With LDA, we obtain for orthorhombic gallium phosphate in No. 20 a mean atomic volume of 13 Å³/atom. When it is measured, the volume is 13.89 Å³/atom (diffraction).

Calculations on monoclinic HfSSe in No. 10 with SevenNet-0+D3(BJ) (machine-learned potential) yield a mean atomic volume of 23 Å³/atom.